Computed values

Zr3Pt4Sb4 [I-42m], neutral Sb-on-Zr antisite (site 1 of 2), 33-atom cell, from the pure elements
functional: PBEsol
E_form: 2.92 eV

CsRbLi2Mo2O8 [P3]
functional: r2SCAN
remark: doubtful
average electron effective mass: 5.45 m_0

Y2TaBiO8 [I-4m2]
functional: M08-SO
calculated band gap Eg: 6.55 eV

Ba5Ca [P-62m]
functional: PBEsol
calculated band gap Eg: 0.00 eV

CsCl-type LuCd [Pm-3m], (110) surface, 7.7 Å film
functional: r²SCAN+SOC
WF: 3.96 eV

Ag2MoBr6 [R-3]
functional: PBEsol+DMFT
largest long-lived d-shell local moment in the paramagnetic state: 2.106 μB
largest instantaneous d-shell magnetic moment: 2.570 μB

Zn2As2O7 [P-1]
functional: PBEsol
volume: 12.0 A^3/atom
experimental value: Zn2As2O7 (C2/c): volume = 12.13 Å³/atom (240 K, diffraction)

CaV2O6 [C2/m], Ga incorporated on the vanadium sublattice (Ga_V), substitution level 1/6
functional: HSE06
remark: doubtful
calculated largest Eg near the Fermi energy: 2.504 eV

(110)-oriented PbHfO3 surface [C2/m], 14.9 Å thin film
functional: r2SCAN
calculated min. direct gap: 3.066 eV
experimental value: bulk PbHfO3 (perovskite, Pbam): band gap = 3.4 eV (optical measurement)

Mo2S2SeTe [C2/m]
functional: r²SCAN+D3(BJ)
hole effective mass mh* harmonically averaged over directions: 1.075 m_0

(10-10)-oriented TiPd2In surface [P63/mmc], 7.6 Å thin film
functional: LDA
WF: 4.60 eV

BaSrCu2O3 [P-1]
functional: MACE-MPA-0+D3(BJ) (machine-learned potential)
bulk modulus K: 50 GPa

Sc2Co3Si [P63/mmc], neutral Co on the Sc site (CoSc), 36-atom cell, μi = μi(pure element)
functional: SevenNet-0 (machine-learned potential)
E_form: 1.58 eV

(100)-oriented LaPtGe3 surface [I4mm], 6.7 Å thin film
functional: WC
WF: 4.02 eV

UCrC2 [Pnma], B incorporated on the C sublattice (BC) (6-fold site), substitution level 1/16
functional: r²SCAN+rVV10
density of electronic states g(E) within roughly 0.4 eV on either side of the Fermi level: 0.917 states/eV per atom

wolframite-type ScTaO4 [P2/c], (110) surface, 11.0 Å film
functional: HSE06
avg. NN distance rNN: 1.904 angstrom
distance between the top and bottom atomic planes of the slab: 9.710 angstrom
min. internuclear distance: 1.845 angstrom

Y5Ga3 [C2/m]
functional: PBEsol
density of electronic states g(E) within roughly 0.4 eV on either side of the Fermi level: 0.991 states/eV per atom

Sn2Mg2S3Te [P4mm]
functional: r2SCAN
volume: 25.7 A^3/atom

Ca2Nb3O8 [C2/m]
functional: SCAN+rVV10
density of electronic states g(E) within roughly 0.4 eV on either side of the Fermi level: 0.277 states/eV per atom

(10-10)-oriented YAgSn surface [P63mc], 4.0 Å thin film
functional: WC
remark: doubtful: it includes the strain energy of another functional's geometry
surface formation energy: 1.39 J m⁻²

Rb4AlIn5 [I4mm]
functional: MACE-MPA-0 (machine-learned potential)
remark: doubtful: the cell and its end members may not have kept one structure
mixing enthalpy with respect to I4/mmm Rb2In3 and I4/mmm Rb2Al3: 20.87 meV per atom

Pd7In [Fm-3m], Ag incorporated on the In sublattice (AgIn), substitution level 1/4
functional: SevenNet-0 (machine-learned potential)
ΔE_sub: 1.85 eV

(110)-oriented Ba2AuP surface [Fm-3m], 11.0 Å thin film
functional: r2SCAN
electron affinity (EA): 2.19 eV

Mn4ZnGa19 [Cm]
functional: PBEsol+DMFT
largest long-lived d-shell local moment in the paramagnetic state: 1.597 μB
largest instantaneous d-shell magnetic moment: 2.412 μB

Ba5Ta2Nb2O15 [P3m1]
functional: PBEsol
volume: 14.1 A^3/atom

TaTiVSnS8 [P2/m]
functional: BEEF-vdW
volume: 22.2 A^3/atom

wolframite-type GaTaO4 [P2/c], Na substituting for Ga, 1 in 4
functional: r2SCAN
M_tot per cell: 2 μB
maximum site-projected spin moment: 0.456 μB

(010)-oriented La2In surface [Pnma], 11.1 Å thin film
functional: PBEsol
density of electronic states g(E) within roughly 0.2 eV on either side of the Fermi level: 1.456 states/eV per atom

Ti2WNi [Fm-3m], neutral Ti on the Ni site (TiNi), 32 atoms per supercell
functional: PBEsol
density of electronic states g(E) within roughly 0.4 eV on either side of the Fermi level: 0.759 states/eV per atom

(100)-oriented GeO2 surface [Pnma], 4.8 Å thin film
functional: revTPSS
calculated min. direct gap: 3.010 eV
experimental value: bulk GeO2 (rutile, P42/mnm): band gap = 4.68 eV

Zr8CuNiGa2 [P422]
functional: HSE06
volume: 19.6 A^3/atom

(0001)-oriented Mg4In3 surface [P63/m], 7.9 Å thin film
functional: HISS
calculated band gap Eg: 0.00 eV